crystal, symmetry, measured, method, result
Ag1 Al4 Ga3 Sr2, "P-4m2, no. 115", -, r²SCAN, mean Sr Bader volume 19.2 Å³; mean Ag Bader volume 27.0 Å³; mean Ga Bader volume 29.3 Å³; mean Al Bader volume 14.7 Å³
Sb1 Sc2 Y1, "Cmcm, no. 63", -, r²SCAN+rVV10, average volume per atom 25.9 A^3/atom
Gd3 Sn7, "Cmmm, no. 65", -, r²SCAN, 11 component of the elastic stiffness tensor in Voigt notation 109 GPa; 12 component of the elastic stiffness tensor in Voigt notation 36.9 GPa; 13 component of the elastic stiffness tensor in Voigt notation 57.2 GPa; 22 component of the elastic stiffness tensor in Voigt notation 88.0 GPa; 23 component of the elastic stiffness tensor in Voigt notation 38.9 GPa; 33 component of the elastic stiffness tensor in Voigt notation 99.5 GPa
CsRb2CdF6, P-1, -, r²SCAN, Cd atomic magnetic moment μ(Cd) 0.19 μ_B
Mn1 Rh1 Ru1 Sn1, "F-43m, no. 216", -, r²SCAN, net magnetic moment μ 0.00 μ_B/atom
V3Cr2Ru, P4/mmm, -, r²SCAN, theoretical bandgap energy 0.00 eV
C10H12O4, "P2_1/c, no. 14", -, r²SCAN+rVV10, hole eff. mass (b direction) 5.7 m₀; effective mass of holes at 2° to the bc-plane normal 8.4 m₀; valence-band hole effective mass at an angle of 2° to c 26 m₀
Ce2 Ge4 Ir1 Pd1, "Amm2, no. 38", -, r²SCAN, "number of electrons in occupied 4d states per Pd atom 9.2; palladium 4d band centre (filled states only, Fermi level at zero) -3.97 eV; number of electrons in occupied 4s states per Ge atom 1.4; germanium 4s band centre (filled states only, Fermi level at zero) -8.93 eV; number of electrons in occupied 4p states per Ge atom 2.7; germanium 4p band centre (filled states only, Fermi level at zero) -3.21 eV"
Ag1 Au1, "Pmma, no. 51", -, r²SCAN, average volume per atom 17.4 A^3/atom
Pd7ZnAs2, I4/mmm, -, r²SCAN, R at λ = 450 nm 54 %; R at λ = 550 nm 53 %; R at λ = 633 nm 60 %; R at λ = 650 nm 61 %
LuVO4, P4/nbm, "LuVO4 (I41/amd): bulk modulus = 147 GPa (powder, high-pressure X-ray diffraction in methanol-ethanol); LuVO4 (zircon type, I41/amd): density = 6.23 g/cm³", r²SCAN, G 58.7 GPa; Young's modulus E 157 GPa; Poisson's ratio 0.34; ρ 7.18 g cm⁻³; K 162 GPa; universal anisotropy factor AU 0.26
SbS, P-3m1, -, r²SCAN+rVV10, optical absorption per unit volume of a small spherical particle in water between 400 and 700 nm 6.9 μm²/μm³; optical absorption per unit volume of a small spherical particle in water between 700 and 1350 nm 2.0 μm²/μm³
Au3 Cu3 Pt2, "Immm, no. 71", -, r²SCAN, average QTAIM charge of Pt -0.24 e; average QTAIM charge of Cu 0.40 e; average QTAIM charge of Au -0.25 e
magnesium gallate, "R3m, no. 160", -, r²SCAN, mean Mg Bader volume 4.7 Å³; mean Ga Bader volume 7.5 Å³; mean O Bader volume 13.0 Å³
Ba1 Se1 Sr1 Te1, "R3m, no. 160", -, r²SCAN+rVV10, compression modulus 38 GPa
O6 Rh1 Sr2 Ti1, "C2/m, no. 12", -, r²SCAN, net magnetization 0.098 T; degree of spin polarisation at the Fermi energy -98 %
Ni3RhPt4, I4/mmm, -, r²SCAN, magnitude of the spin contribution to the nickel magnetic moment in the presence of SOC 0.97 μ_B; magnitude of the spin contribution to the rhodium magnetic moment in the presence of SOC 0.57 μ_B; magnitude of the spin contribution to the platinum magnetic moment in the presence of SOC 0.34 μ_B; total spin moment M_spin with spin–orbit coupling (SOC) 4.58 μB per formula unit
gadolinium titanate pyrochlore, -, bulk modulus = 176 GPa (high-pressure X-ray diffraction), r²SCAN, rate of change of the band gap with pressure 11.1 meV/GPa; theoretical band gap volume deformation potential -2.24 eV; theoretical direct-gap volume deformation potential aV -2.14 eV; d ln μ/d ln V of the magnetic moment μ 0.03; K 202 GPa
Fe1 Pt6 Sn1, "P4/mmm, no. 123", -, r²SCAN, net magnetic moment μ 0.00 μ_B/atom
Ge1 Te1 U1, "I4/mmm, no. 139", -, r²SCAN, net magnetic moment μ 0.00 μ_B/atom
In3 Sc12 Ti1, "P4/mmm, no. 123", -, r²SCAN, "number of electrons in occupied 5p states per In atom 2.9; indium 5p band centre (filled states only, Fermi level at zero) -1.90 eV"
thallium purple bronze TlMo6O17, -, -, r²SCAN+U, G 39.4 GPa; Young's modulus E 98.3 GPa; Poisson's ratio 0.25; ρ 4.65 g cm⁻³; K 56.4 GPa; universal anisotropy factor AU 0.96
Mn1 N4 Pu2 Sr1, "Cmcm, no. 63", -, r²SCAN shifted to the HSE06 gap, refractive index n along [100] at λ = 589 nm 3.54; refractive index nb at 589 nm 3.53; refractive index at 589 nm for light polarized along c 3.53
Mn6Co5Ga, Cmmm, -, r²SCAN, shortest Mn–Co bond length 2.45 angstrom; shortest Mn–Ga bond length 2.58 angstrom